With r²SCAN, we obtain for AlGa₅P₆ [C222, orthorhombic] (under biaxial strain of +2.4% in the (001) plane) a unit-cell parameter a of 5.588 Å, a cell length b of 16.76 Å, a lattice parameter c of 5.340 Å, a density of 3.728 g/cm3, an average nearest-neighbor distance of 2.383 Å and a minimum distance from Ga to its nearest neighbors of 2.382 Å.
With GGA-PBE, we obtain for pyrite-type MgTe₂ [Pa3̄, cubic] (under biaxial strain of +0.75% in the (111) plane) a unit-cell parameter a of 7.130 Å, a density of 5.123 g/cm3, an average nearest-neighbor distance of 2.856 Å, a minimum distance from Te to its nearest neighbors of 2.790 Å, a longest center-to-vertex distance in the Te coordination polyhedron of 2.993 Å and a perpendicular strain ε⊥ along the (111) normal of -0.502 %. Measurements on unstrained MgTe2 (Pa-3) find a = 7.025 Å (diffraction).
Calculations on WTiO₅ [Pmn2₁, orthorhombic] (under biaxial strain of -1% in the (001) plane) with GGA-PBE yield a unit-cell parameter a of 3.764 Å, a cell length b of 3.900 Å, a lattice parameter c of 12.76 Å, a density of 5.525 g/cm3, an average nearest-neighbor distance of 1.806 Å and a minimum distance from W to its nearest neighbors of 1.762 Å.
Calculations on Si₄Sn₃Ge [P4̄3m, cubic] with r²SCAN yield a unit-cell parameter a of 5.899 Å, a density of 4.378 g/cm3 and an average nearest-neighbor distance of 2.505 Å.
Calculations on MoW₄C₅ [Cm, monoclinic] (uniaxially strained by -3% along [010]) with r²SCAN yield a unit-cell parameter a of 7.642 Å, a cell length b of 2.829 Å, a lattice parameter c of 9.944 Å, a density of 14.42 g/cm3, an average nearest-neighbor distance of 2.183 Å and a minimum distance from W to its nearest neighbors of 2.182 Å.
With GGA-PBEsol, we obtain for Si₃C [P3m1, trigonal] (under an applied pressure of 4.5 GPa) a unit-cell parameter a of 3.292 Å, a lattice parameter c of 17.74 Å, a density of 2.880 g/cm3, an average nearest-neighbor distance of 1.997 Å, a minimum distance from Si to its nearest neighbors of 1.884 Å and a longest center-to-vertex distance in the Si coordination polyhedron of 2.320 Å.
Calculations on MoHfN₂ [P6̄m2, hexagonal] (under an applied pressure of 10 GPa) with r²SCAN yield a unit-cell parameter a of 2.915 Å, a lattice parameter c of 5.749 Å, a density of 11.87 g/cm3, an average nearest-neighbor distance of 2.181 Å, a minimum distance from Hf to its nearest neighbors of 2.281 Å and a longest center-to-vertex distance in the Hf coordination polyhedron of 2.281 Å.
With GGA-PBEsol, we obtain for VMoNb₂O₈ [Pm, monoclinic] (uniaxially strained by +1% along [100]) a unit-cell parameter a of 4.844 Å, a cell length b of 2.865 Å, a lattice parameter c of 9.534 Å, a density of 5.783 g/cm3, an average nearest-neighbor distance of 1.968 Å and a minimum distance from Nb to its nearest neighbors of 1.946 Å.
With GGA-PBE, we obtain for LiNbO2 [P63/mmc] (+1% biaxial strain in the (0001) plane) a unit-cell parameter a of 2.948 Å, a lattice parameter c of 10.49 Å, a density of 5.546 g/cm3, an average nearest-neighbor distance of 2.146 Å, a minimum distance from Li to its nearest neighbors of 2.143 Å and a longest center-to-vertex distance in the Li coordination polyhedron of 2.143 Å. In experiments on unstrained LiNbO2 (P63/mmc), a = 2.921, c = 10.459 Å (diffraction).
Calculations on AlNiZr [P6̄2m, hexagonal] (under biaxial strain of +1% in the (112̄0) plane) with GGA-PBE yield a unit-cell parameter a of 6.917 Å, a lattice parameter c of 3.564 Å, a density of 6.027 g/cm3, an average nearest-neighbor distance of 2.586 Å, a minimum distance from Al to its nearest neighbors of 2.454 Å and a longest center-to-vertex distance in the Al coordination polyhedron of 3.053 Å. As measured, unstrained AlNiZr (P-62m) has a = 6.915 Å (X-ray diffraction).
With GGA-PBEsol, we obtain for TaW5Mo2 [Pm] a unit-cell parameter a of 2.742 Å, a cell length b of 4.465 Å, a lattice parameter c of 10.36 Å, a density of 16.98 g/cm3, an average nearest-neighbor distance of 2.715 Å and a conventional unit cell angle β of 94.93 deg.
Calculations on Cr₂CaF₈ [I422, tetragonal] with PBE+U yield a unit-cell parameter a of 5.130 Å and a lattice parameter c of 10.90 Å.
Calculations on TaPb₂ScO₆ [Pmm2, orthorhombic] (under biaxial strain of +2% in the (001) plane) with GGA-PBEsol yield a unit-cell parameter a of 4.112 Å, a cell length b of 5.884 Å, a lattice parameter c of 5.750 Å, a density of 8.788 g/cm3, an average nearest-neighbor distance of 2.086 Å and a minimum distance from Pb to its nearest neighbors of 2.279 Å.
Calculations on AlInScN₃ [Imm2, orthorhombic] (uniaxially strained by -1% along [001]) with GGA-PBEsol yield a unit-cell parameter a of 3.103 Å, a cell length b of 4.489 Å, a lattice parameter c of 9.209 Å, a density of 5.924 g/cm3, an average nearest-neighbor distance of 2.119 Å and a minimum distance from Sc to its nearest neighbors of 2.135 Å.
With GGA-PBEsol, we obtain for HfZrC2 [P4/mmm] a unit-cell parameter a of 3.282 Å, a lattice parameter c of 4.640 Å, a density of 9.763 g/cm3 and an average nearest-neighbor distance of 2.320 Å.
Calculations on PbMgO₂ [P4/nmm, tetragonal] (uniaxially strained by -0.8% along [001]) with GGA-PBEsol yield a unit-cell parameter a of 3.980 Å, a lattice parameter c of 9.031 Å, a density of 6.117 g/cm3, an average nearest-neighbor distance of 2.155 Å, a minimum distance from Mg to its nearest neighbors of 1.991 Å and a longest center-to-vertex distance in the Mg coordination polyhedron of 1.991 Å.
With GGA-PBEsol, we obtain for Ag5CuSn2 [Pm] (+1% uniaxial strain along [100]) a unit-cell parameter a of 5.097 Å, a cell length b of 4.691 Å, a lattice parameter c of 5.869 Å, a density of 9.944 g/cm3, an average nearest-neighbor distance of 2.854 Å and a minimum distance from Sn to its nearest neighbors of 2.837 Å.
With GGA-PBEsol, we obtain for CdV₂Sc₂Mg [Cmmm, orthorhombic] (under biaxial strain of +0.8% in the (001) plane) a unit-cell parameter a of 3.821 Å, a cell length b of 14.11 Å, a lattice parameter c of 4.173 Å, a density of 4.850 g/cm3, an average nearest-neighbor distance of 2.742 Å and a minimum distance from V to its nearest neighbors of 2.554 Å.
With PBE+U, we obtain for MnBaF₄ [Cmc2₁, orthorhombic] a unit-cell parameter a of 4.265 Å, a cell length b of 15.48 Å and a lattice parameter c of 6.050 Å. In experiments on MnBaF4 (Cmc21), a = 4.22, b = 15.1, c = 6 Å (255 K, diffraction, on the paper's own axes).
Calculations on MoWO₆ [P4/mmm, tetragonal] (under an applied pressure of 15 GPa) with GGA-PBEsol yield a unit-cell parameter a of 3.722 Å, a lattice parameter c of 7.443 Å, a density of 6.052 g/cm3, an average nearest-neighbor distance of 1.859 Å, a minimum distance from Mo to its nearest neighbors of 1.854 Å and a longest center-to-vertex distance in the Mo coordination polyhedron of 1.861 Å.
With GGA-PBE, we obtain for Cd2Zn2SeTe3 [R3m] a unit-cell parameter a of 4.447 Å, a lattice parameter c of 43.72 Å, a density of 5.438 g/cm3 and an average nearest-neighbor distance of 2.681 Å.
Calculations on a 2D slab of InSe with LDA yield a unit-cell parameter a of 3.970 Å, a cell length b of 10.98 Å, an average nearest-neighbor distance of 2.626 Å, a thickness t measured between outermost atomic centres of 3.352 Å, a minimum distance from Se to its nearest neighbors of 2.626 Å and a longest center-to-vertex distance in the Se coordination polyhedron of 2.671 Å.
Calculations on Sr2CuTeO6 [I4/m] (+1.6% biaxial strain in the (001) plane) with r²SCAN yield a unit-cell parameter a of 5.510 Å, a lattice parameter c of 8.378 Å, a density of 6.036 g/cm3, an average nearest-neighbor distance of 2.080 Å, a minimum distance from O to its nearest neighbors of 1.910 Å and a longest center-to-vertex distance in the O coordination polyhedron of 2.012 Å. In experiments on unstrained Sr2CuTeO6 (I4/m), a = 5.432, c = 8.467 Å (powder XRD).
Calculations on HgTiO3 [R-3c] with GGA-PBEsol yield a unit-cell parameter a of 5.375 Å, a lattice parameter c of 13.63 Å, a density of 8.661 g/cm3, an average nearest-neighbor distance of 2.027 Å, a minimum distance from O to its nearest neighbors of 1.975 Å and a longest center-to-vertex distance in the O coordination polyhedron of 1.975 Å. In the lab, it shows a = 5.378, c = 13.604 Å (X-ray diffraction).